Compound & Symmetry & System & Functional & Remark & Ionization energy [eV] & experiment \\
\hline
α-germanium(II) sulfide & - & 2D form, 3-layer stack & TPSS & - & 4.93 & GeS (orthorhombic layered, Pnma): ionisation energy 5.74 eV (XPS) \\
CdHgZnS3 & P3m1 & (11-20) surface, 4.1 Å film & HSE06@PBE & - & 6.62 & - \\
Zn$_2$MgS$_2$Se (1 0 0) & I$\bar{4}$m2, no. 119 & 6.0 Å thick & DFT (PBE) & - & 5.76 & - \\
BiSbSe$_3$ & - & V$_\text{Se}^{0}$ (next to 3 Bi and 3 Sb) in a sheet, 35-atom supercell & WC & doubtful & 5.41 & - \\
GaInSe$_2$ & - & Pb$_\text{In}$ in a sheet, 1 of 8 replaced & HSE06@PBE & doubtful & 4.96 & - \\
Ga$_3$Te$_2$Se & Cm, no. 8 & 2D form, layer count 1 & HSE06@PBE & - & 5.45 & - \\
FeAs2 & Pnnm & (100) surface, 7.9 Å film & PBE0 & - & 5.05 & - \\
Ga$_2$PSb (1 0 0) & Pmn2$_1$, no. 31 & 8.3 Å thick & HSE06 hybrid DFT & - & 5.49 & - \\
delafossite silver indium oxide (11$\bar{2}$0) & R$\bar{3}$m, no. 166 & 4.9 Å thick & vdW-DF-cx & - & 5.12 & - \\
Si$_3$GeSn$_2$ (11$\bar{2}$0) & P3m1, no. 156 & H-terminated 6.1 Å slab & DFT (PBEsol) & - & 4.77 & - \\
CuTe$_2$Cl & P2$_1$/c, no. 14 & 2D form, 2-layer stack & DFT-LDA & - & 5.31 & - \\
InSc$_4$N$_5$ (1 1 0) & I4/mmm, no. 139 & 4.5 Å thick & r2SCAN meta-GGA & - & 3.82 & - \\
B$_2$NP (11$\bar{2}$0) & R3m, no. 160 & 7.3 Å thick & DFT (PBEsol) & - & 5.06 & - \\
AlIn$_4$P$_3$As$_2$ (11$\bar{2}$0) & R3m, no. 160 & 6.2 Å thick & r2SCAN+rVV10 & - & 5.42 & - \\
PbMgO$_2$ (1 0 0) & P4/nmm, no. 129 & 8.0 Å thick & DFT (PBE) & - & 4.43 & - \\
WSSe & R3m, no. 160 & 2D form, 2-layer stack & DFT-LDA & doubtful & 5.85 & - \\
GaAl2P3 & P3m1 & (11-20) surface, 9.7 Å film & r2SCAN meta-GGA & - & 5.83 & - \\
MoWSe$_4$ & Pmmn, no. 59 & 2D form, 4-layer stack & PBE+D3(BJ) & - & 4.89 & - \\
wurtzite tin monocarbide (10$\bar{1}$0) & - & H-terminated 15.4 Å slab & DFT (PBEsol) & - & 4.41 & - \\
As$_2$Se$_3$ (arsenic(III) selenide) & P2$_1$/c, no. 14 & 2D form, layer count 1 & DFT-LDA & - & 5.48 & - \\
MoWS$_3$Te & Pm, no. 6 & 2D form, layer count 1 & PBE0@PBE & doubtful & 6.49 & - \\
α-stannous oxide & P4/nmm, no. 129 & 2D form, layer count 1 & vdW-DF-cx & - & 5.18 & SnO (P4/nmm): ionisation energy 4.65 eV (film, p-type, measured in air, photoelectron spectroscopy in air) \\
alpha-magnesium dihydride (0 0 1) & P4$_2$/mnm, no. 136 & 15.0 Å thick & PBE+D3 & - & 5.22 & - \\
AlGa$_4$N$_5$ (1 0 0) & I$\bar{4}$, no. 82 & 10.6 Å thick & DFT (PBE) & - & 5.59 & - \\